Simulation summary

Calculations on cubic InFe3 (space group Pm-3m) with DFT (PBEsol) yield a net moment of 1.8 μB/atom. In the lab, Fe2CoGe (F-43m) shows a saturation moment per atom of 1.25 μB (polycrystal, 5 K, SQUID magnetometry at 5 T). With optB88-vdW, we obtain for Fe2CoGe (space group P4/mmm) a net moment of 1.3 μB/atom.